DFT results

Q: What does BEEF-vdW give for a (100) surface slab of AlNiRhY2 (~8 Å thick, indexed on the ordered crystal's axes)?
A: The theoretical E_gap is 0.00 eV.

Task: estimate the DFT-PBEsol result for Ir5Ru [Cmmm, orthorhombic].
Answer: theoretical E_gap 0.00 eV

Q: What does DFT-PBEsol give for the (0 1 0) face of Cu7Ni3 [C2/m, monoclinic] (thickness t = 5.3 Å)?
A: The theoretical E_gap is 0.00 eV.

Task: estimate the hybrid DFT (HSE06) result for the (1 0 1) face of Rh5Zn [P4/mmm, tetragonal] (thickness t = 13.1 Å).
Answer: theoretical E_gap 0.00 eV

Q: What does DFT-PBEsol give for In5TaTi6 [Cmmm, orthorhombic]?
A: The theoretical E_gap is 0.00 eV.

Q: What does DFT (LDA) give for N2SSe2Y4 [C2/m, monoclinic]?
A: The theoretical E_gap is 1.36 eV.

Task: estimate the HISS result for the (0 0 1) face of IrPTe [P213, cubic] (thickness t = 6.0 Å).
Answer: theoretical E_gap 1.20 eV

Task: estimate the hybrid DFT (HSE06) result for Ba2BiIrO6 [P-1, triclinic] (remark: doubtful).
Answer: theoretical E_gap 1.00 eV

Q: What does DFT (r2SCAN) give for the (1 0 0) face of orthorhombic AgInS2 (thickness t = 3.5 Å)?
A: The theoretical E_gap is 2.30 eV.
As measured, bulk AgInS2 (Pna21) has a band gap of 1.98 eV (300 K, polarized electroreflectance).

Task: estimate the DFT-PBEsol result for the (10-10) surface of Sc4PtNi2Au [R-3m] (5.3 Å film).
Answer: theoretical E_gap 0.00 eV

Q: What does DFT-PBEsol give for ZnCdGe2O6 [R3]?
A: The theoretical E_gap is 1.22 eV.

Q: What does HISS give for Fe2Pd5 [C2/c]?
A: The theoretical E_gap is 0.00 eV.